formula  symmetry  method  remark  B0 [GPa]  observed
B2 iron monoaluminide  -  LDA  -  203  bulk modulus 152 GPa
iron palladium  Pm-3m, #221  EAM (force field)  not the ground state  170  -
MgCo3O4  Pm, #6  rigid-ion Morse (force field)  -  117  -
FeNi5  P-3m1, #164  EAM (force field)  -  167  -
Ga4Al2P5Sb  Pm  GFN1-xTB (tight binding)  -  69  -
Ti2Nb4C3  P-3m1, #164  PET-OMat-S (machine-learned potential)  -  179  -
Sn3Ge2Si  Imm2  PET-OMat-S (machine-learned potential)  -  47  -
palladium metaarsenate  P-31m, #162  PET-OMat-S (machine-learned potential)  -  133  -
LiCNS  P63mc, #186  GGA-PBEsol  -  16  -
Au2Ag2In  P3m1, #156  PET-OMat-S (machine-learned potential)  -  81  -
Sr2PbTiO6  P4mm  GGA-PBEsol  -  79  -
ordered Hf0.5Ti0.5TaN2  P2/m, #10  SevenNet-l3i5 (machine-learned potential)  -  292  -